- ZrPt2S2Te4 in P3m1, neutral Zr-on-Pt antisite (next to 6 Te), 36-atom cell, from the pure elements: PET-OMat-S (machine-learned potential) (remark: doubtful: it includes the strain energy of another functional's geometry) formation energy -0.53 eV
- Y4PtAu3 in Pmm2, Zn substituting for Au (site 1 of 3), 1 in 12: SG4 (remark: doubtful: it includes the strain energy of another functional's geometry) substitution energy 1.03 eV
- Sr₆SiGeN₆ in #146: DFT-r2SCAN hole mass (harmonic mean over directions) 0.834 m_e, energy of mixing from Sr3GeN3 and Sr3SiN3 in the R-3 structure -7.013 meV/atom
- NbWNi₂Ge₂ in #31: DFT-PBEsol formation energy -0.35 eV/atom
- CaRuCuSi₂, (100) film, about 8 Å thick, with Mg for the outermost Ca: HSE12s work function 4.47 eV
- MgV₂O₄ in #141: r2SCAN+rVV10 (remark: doubtful: the run may have ended in a false, metastable or unconverged electronic or spin state) density of states within about 0.4 eV of the Fermi level 0.451 states/eV per atom, largest spin moment on one atom 1.556 μB; vs lab value: ordered moment 0.7 μB (for V, neutron diffraction)
- Ga₃SiCN₃ in #6: DFT-r2SCAN elastic Debye temperature 724.1 K
- WVS2Se2 in P1, Bi substituting for S (site 4 of 4), 1 in 8: PBEsol+DMFT largest lasting moment of a d shell in the paramagnet 0.390 μB, largest instantaneous moment of a d shell 1.865 μB
- Ti6PtNiSi8 in Pm, neutral Ti vacancy (site 3 of 6), 32-atom cell: DFT-r2SCAN density of states within about 0.4 eV of the Fermi level 0.555 states/eV per atom
- CaNiIn₄(1 1 0) surface in #63, 4.2 Å film: HISS theoretical band gap 0.00 eV
- HgZnTe₂(1 0 0) surface in #33, 3.8 Å film: HISS theoretical band gap 2.48 eV
- Mg₃Sc₄Rh(1 1 0) surface in #123, 9.2 Å film: r2SCAN+D3(BJ)-ATM (remark: doubtful) net magnetic moment 0.19 μB/atom
- Cs₂MgH₄ in #139: BEEF-vdW theoretical widest gap near the Fermi level 3.303 eV, theoretical gap between filled and empty levels 3.303 eV
- ZnGa₂SiAs₄ in #121: DFT-PBEsol mean electron effective mass 0.05 m_e
- IrPtNi2Al4 in I4mm, (100) surface, 8.1 Å film: OFR2 work function 4.87 eV
- BaAg₂TiF₈ in #10, neutral missing F atom (VF) (1-fold site), 36-atom cell, from the pure elements: SevenNet-0 (machine-learned potential) formation energy 3.47 eV